With HSE06, we obtain for Li₁₆SBr₁₁Cl₄ (space group P1) a computed widest DOS gap near the Fermi level EF of 4.093 eV, a computed E_LUMO − E_HOMO of 1.956 eV and a largest local magnetic moment (spin contribution) of 0.493 μB.

With PBEsol, we obtain for ordered In₀.₄Al₀.₆P₀.₈As₀.₂ (space group Imm2) a cell length a of 4.011 Å, a unit-cell edge length b of 20.01 Å, a unit-cell edge length c of 5.661 Å, a density ρ of 3.723 g/cm^3, a nearest-neighbor distance averaged over all atoms of 2.409 Å and a minimum nearest-neighbour distance of 2.368 Å.

Calculations on ordered Si₀.₅Ge₂.₅N₄ (space group Cc) with MACE-MPA-0 (machine-learned potential) yield a bulk elastic modulus of 162 GPa.

Calculations on Br substituting for Te in wurtzite magnesium telluride (-0.5% biaxial strain in the (0001) plane, 1/18 doping) with PBE yield a substitution energy E_sub of 0.94 eV.

With PBEsol, we obtain for ordered Sn₀.₅Ge₀.₅S₀.₅Se₀.₅ (space group R3m) (remark: doubtful: it relaxed to a cell whose proportions differ from the given one's by over 8%) an average volume per atom of 22.8 Å³/atom.

With PBEsol, we obtain for Cu₃O₄ (space group Fd3̄m) a near-Fermi-level density of states (DOS, window half-width ≈ 0.4 eV) of 0.869 states/eV per atom, a near-EF spin polarization of 18.28 % and a largest local magnetic moment (spin contribution) of 0.456 μB.

With HSE06@PBE, we obtain for BiSI (space group Pnma) a computed widest DOS gap near the Fermi level EF of 2.620 eV and a computed E_LUMO − E_HOMO of 2.620 eV. As measured, BiSI (Pnma) has a band gap of 1.63 eV (band-edge photoluminescence peak at room temperature).

Calculations on the (001) surface of PtNi2 (space group Immm) (3.9 Å film) with PBE yield a workfunction of 3.79 eV.

Calculations on a neutral H vacancy (site 2 of 2) in NaH₂As₃O₉ (space group P1̄) (relative to the pure elements, supercell of 30 atoms) with r2SCAN (remark: doubtful: it includes the strain energy of another functional's geometry) yield a defect formation energy of 3.32 eV.

Calculations on ordered In₁.₅Ga₀.₅Se₁.₅S₁.₅ (space group P1) with MACE-MPA-0 (machine-learned potential) yield an average volume per atom of 23.7 Å³/atom.

With PBEsol, we obtain for SiC (space group P63/mmc) a near-Fermi-level density of states (DOS, window half-width ≈ 0.2 eV) of 0.116 states/eV per atom.

With PBE, we obtain for the (010) facet of CSi₂ (space group C2/m) (d_slab = 9.7 Å) a surface energy γ of 1.29 J/m2.

Calculations on W2MoSi6 (space group C2/m) with PBE yield a near-Fermi-level density of states (DOS, window half-width ≈ 0.2 eV) of 0.090 states/eV per atom.

With PBE, we obtain for the (100) facet of In₃Ga₂AlP₆ (space group C2) (d_slab = 12.0 Å) a computed direct gap Eg,dir of 1.324 eV.

With rev-vdW-DF2, we obtain for the (112̄0) facet of Cd₃S₂Se (space group P3m1) (d_slab = 6.4 Å) an electron affinity (EA) of 4.46 eV.

Calculations on lautite (CuAsS) (space group Pnma) with SevenNet-l3i5 (machine-learned potential) yield a formation energy of -0.18 eV/atom. In the lab, it shows a formation enthalpy of -64.3 kJ/mol (at 298 K, by electromotive force measurements).

Calculations on the (0001) facet of ilmenite nickel titanium trioxide (space group R3̄) (d_slab = 13.6 Å) with PBEsol (remark: not the ground state) yield a surface energy γ of 1.52 J/m2.

Calculations on a freestanding sheet of ordered W₀.₅Mo₀.₅S₂ (space group Cm) (2 layers thick) with HSE06 yield a computed direct gap Eg,dir of 2.270 eV. In the lab, bulk W0.5Mo0.5S2 (alloy, P63/mmc) shows a smallest direct gap of 1.86 eV (300 K, A exciton transition energy, exciton binding not added).

Calculations on the (112̄0) facet of CuPt-ordered In₀.₅Ga₀.₅P (d_slab = 10.0 Å) with LDA (remark: doubtful: it includes the strain energy of another functional's geometry) yield a surface energy γ of 0.82 J/m2.

Calculations on the (112̄0) facet of 4H-zinc monosulfide (d_slab = 3.8 Å) with RPBE yield an E_vac − E_VBM of 6.24 eV. As measured, ZnS (phase not stated) has an ionisation energy of 7.6 eV.

With GFN1-xTB (tight binding), we obtain for a neutral Sn vacancy in ordered Sn₀.₂Si₀.₈C (space group I4̄m2) (simulation box of 50 atoms) a computed E_LUMO − E_HOMO of 0.142 eV.

Calculations on the (112̄0) facet of TiTaCN (space group R3m) (d_slab = 9.2 Å) with LDA yield a computed electronic band gap of 0.00 eV.

With PET-OMat-S (machine-learned potential), we obtain for CoNiGe₂Si₂ (space group R3̄m) an elastic constant C44 of 40.09 GPa.

Calculations on rutile hafnium(IV) oxide (space group P4₂/mnm) with PBE0 yield a computed electronic band gap of 6.27 eV. Experimentally, HfO2 (monoclinic, P21/c) has a band gap of 5.7 eV.